Simulation summary

[DFT-r2SCAN] B2PAs in I-42d (remark: without LO-TO splitting): highest-frequency Γ mode without LO–TO splitting = 790 cm⁻¹
[DFT-PBEsol] rhombohedral InCu3O2 in No. 166, at 15 GPa: a-axis lattice constant = 5.315 Å, density = 7.168 g/cc, average nearest-neighbor distance = 1.884 Å, relative volume change = -15.33 %
[SCAN+rVV10] cubic RuPdGa2 in No. 225: ΔHf = -0.45 eV atom⁻¹
[r2SCAN+SOC] monoclinic Cs4SiCN4 in No. 12: theoretical minimum direct band gap = 1.576 eV
[DFT-HSE06] TiSi2-type TiGe2: average volume per atom = 15.6 Å³ per atom [experimental value: volume = 15.97 Å³/atom (diffraction)]
[DFT-HSE06] Mg4RhPd in P4/mmm: bulk elastic modulus = 65 GPa
[MACE-MPA-0 (machine-learned potential)] rhombohedral CaSb2SnO6 in No. 146 (remark: without LO-TO splitting): highest-frequency Γ mode without LO–TO splitting = 641 cm⁻¹
[DFT-PBEsol] rhombohedral Pb3Sn2SeTe4 in No. 166, +1.6% biaxial strain in the (11-20) plane, other dimensions held: theoretical minimum direct band gap = 0.302 eV
[MACE-MPA-0 (machine-learned potential)] SnGe7Si4 in P1, +0.8% biaxial strain in the (001) plane: lowest ω_opt(Γ) (< 0 if imaginary) = 72.03 cm⁻¹
[SevenNet-l3i5 (machine-learned potential)] trigonal HgMg3S2Te2 in No. 156: lowest ω_opt(Γ) (< 0 if imaginary) = 26.00 cm⁻¹
[DFT-PBEsol] tetragonal ZrMn2 in No. 139: lowest ω_opt(Γ) (< 0 if imaginary) = 144.5 cm⁻¹
[DFT-r2SCAN] orthorhombic CsLiTe in No. 62: lowest ω_opt(Γ) (< 0 if imaginary) = 27.62 cm⁻¹, average ε∞ = 3.716, n_avg (long-wavelength limit, mean over directions) = 1.928
[DFT-r2SCAN] Nb3Mo in Fm-3m: D(E) averaged from about 0.2 eV below to about 0.2 eV above EF = 1.071 states/eV per atom, average vF = 5.895 10⁵ m/s, orientationally averaged unscreened plasma frequency = 8.623 eV, ρ × λ (directional average) = 4.928 10⁻¹⁶ Ω m²
[DFT-PBEsol] B1 ScN, +1.5% biaxial strain in the (110) plane: lowest ω_opt(Γ) (< 0 if imaginary) = 254.9 cm⁻¹
[DFT-HSE06] BaPbCdO2Br2 in Cm: theoretical minimum direct band gap = 3.786 eV
[HSE12s+SOC] cubic Sr3InO in No. 221, on the lattice of Ba3InO: D(E) averaged from about 0.2 eV below to about 0.2 eV above EF = 0.661 states/eV per atom